Simulation summary

Q: What does SevenNet-0 (machine-learned potential) give for Sc$_6$Sn$_2$S (P$\bar{3}$m1, #164) (remark: without LO-TO splitting)?
A: The top zone-centre optical mode is 301 1/cm.

Q: What does SevenNet-l3i5 (machine-learned potential) give for Pd$_7$Ge$_2$Si$_2$ (P3m1, #156) (remark: doubtful: it relaxed to a cell whose proportions differ from the given one's by over 8%; without LO-TO splitting)?
A: The top zone-centre optical mode is 323 1/cm.

Task: estimate the PET-OMat-S (machine-learned potential) result for Zn6CTeCl6 (P4/mmm) (remark: without LO-TO splitting).
Answer: top zone-centre optical mode 750 1/cm

Task: estimate the rVV10 result for C$_7$H$_{10}$O$_5$ (P1, #1) (P = 2 GPa) (remark: without LO-TO splitting).
Answer: top zone-centre optical mode 3090 1/cm

Q: What does MACE-MPA-0 (machine-learned potential) give for MoNbV$_2$C$_3$ (R3m, #160) (remark: without LO-TO splitting)?
A: The top zone-centre optical mode is 593 1/cm.

Q: What does PBEsol give for BaOsF$_6$ (R$\bar{3}$m, #166) (remark: without LO-TO splitting)?
A: The top zone-centre optical mode is 621 1/cm.

Q: What does SevenNet-0 (machine-learned potential) give for Ca$_3$In$_2$O$_6$ (I4/mmm, #139) (remark: without LO-TO splitting)?
A: The top zone-centre optical mode is 646 1/cm.

Task: estimate the SevenNet-0 (machine-learned potential) result for BaPt3Si (P4/nmm) (remark: without LO-TO splitting).
Answer: top zone-centre optical mode 303 1/cm

Task: estimate the optB88-vdW result for AgCuCoSn (Pmmm, #47) (+1.5% shear deformation between [010] and [100]) (remark: without LO-TO splitting).
Answer: top zone-centre optical mode 206 1/cm

Task: estimate the PBEsol result for Sr$_2$Cu$_2$GaGe$_3$ (Amm2, #38) (remark: without LO-TO splitting).
Answer: top zone-centre optical mode 228 1/cm

Q: What does PET-MAD-S 1.6 (machine-learned potential) give for SnSi$_4$C$_5$ (P3m1, #156) (remark: without LO-TO splitting)?
A: The top zone-centre optical mode is 935 1/cm.

Q: What does rev-vdW-DF2 give for SnZnSe2 (P3m1) (remark: without LO-TO splitting)?
A: The top zone-centre optical mode is 246 1/cm.

Q: What does LDA give for Au2Pt7 (P-31m) (remark: without LO-TO splitting)?
A: The top zone-centre optical mode is 178 1/cm.

Task: estimate the PET-OMat-S+D3(BJ) (machine-learned potential) result for phenanthrene (C$_{14}$H$_{10}$) (remark: without LO-TO splitting).
Answer: top zone-centre optical mode 3143 1/cm
Experimentally, it has a highest zone-centre phonon of 3088 cm⁻¹ (295 K, Raman scattering).

Q: What does PBEsol give for CdY (Pm$\bar{3}$m, #221) (remark: without LO-TO splitting)?
A: The top zone-centre optical mode is 129 1/cm.

Q: What does PBEsol give for Mg$_3$HgS$_3$Se (Amm2, #38) (remark: without LO-TO splitting)?
A: The top zone-centre optical mode is 338 1/cm.

Q: What does PET-MAD-S 1.6 (machine-learned potential) give for SnGe$_4$Si$_7$ (P3m1, #156) (remark: without LO-TO splitting)?
A: The top zone-centre optical mode is 483 1/cm.

Task: estimate the PET-MAD-S 1.6 (machine-learned potential) result for SrAgSn (P$\bar{6}$2m, #189) (remark: without LO-TO splitting).
Answer: top zone-centre optical mode 136 1/cm

Q: What does MACE-MPA-0 (machine-learned potential) give for MgLa$_2$CoCu (P4/mmm, #123) (remark: without LO-TO splitting)?
A: The top zone-centre optical mode is 372 1/cm.

Task: estimate the PET-OMat-S (machine-learned potential) result for Co2PtNiSi2 (P-4m2) (remark: without LO-TO splitting).
Answer: top zone-centre optical mode 412 1/cm

Q: What does MACE-MPA-0 (machine-learned potential) give for YNbNi$_2$Sn$_2$ (R3m, #160) (remark: without LO-TO splitting)?
A: The top zone-centre optical mode is 250 1/cm.

Task: estimate the HSE06+D3(BJ) result for C$_{18}$Br$_6$ (Fdd2, #43) (remark: without LO-TO splitting).
Answer: top zone-centre optical mode 2272 1/cm

Q: What does SevenNet-l3i5 (machine-learned potential) give for Mg2HgZnTe4 (Pm) (remark: without LO-TO splitting)?
A: The top zone-centre optical mode is 234 1/cm.

Q: What does PET-OMat-S (machine-learned potential) give for Mn$_4$Se$_2$STe (I$\bar{4}$2m, #121) (remark: not the ground state; without LO-TO splitting)?
A: The top zone-centre optical mode is 270 1/cm.

Q: What does HSE06 give for Hf$_2$AuNiCu$_2$In$_2$ (P$\bar{4}$m2, #115) (remark: without LO-TO splitting)?
A: The top zone-centre optical mode is 187 1/cm.

Task: estimate the PET-OMat-S (machine-learned potential) result for Ru$_3$Co$_2$NiAl$_2$ (P4/mmm, #123) (remark: without LO-TO splitting).
Answer: top zone-centre optical mode 332 1/cm

Task: estimate the SevenNet-0 (machine-learned potential) result for La4Au3Zn (Pmm2) (remark: without LO-TO splitting).
Answer: top zone-centre optical mode 115 1/cm

Task: estimate the PBEsol result for CuAgPO$_3$ (Pc, #7) (remark: without LO-TO splitting).
Answer: top zone-centre optical mode 1101 1/cm

Q: What does MACE-MPA-0 (machine-learned potential) give for GeTe3 (P4/mmm) (remark: without LO-TO splitting)?
A: The top zone-centre optical mode is 125 1/cm.

Task: estimate the HSE06 result for NbB$_4$ (Immm, #71) (remark: without LO-TO splitting).
Answer: top zone-centre optical mode 835 1/cm

Q: What does PBEsol give for CsRbAgBi (Amm2, #38) (remark: without LO-TO splitting)?
A: The top zone-centre optical mode is 168 1/cm.

Q: What does SevenNet-0 (machine-learned potential) give for Ni2Mo (P63/mmc) (remark: without LO-TO splitting)?
A: The top zone-centre optical mode is 402 1/cm.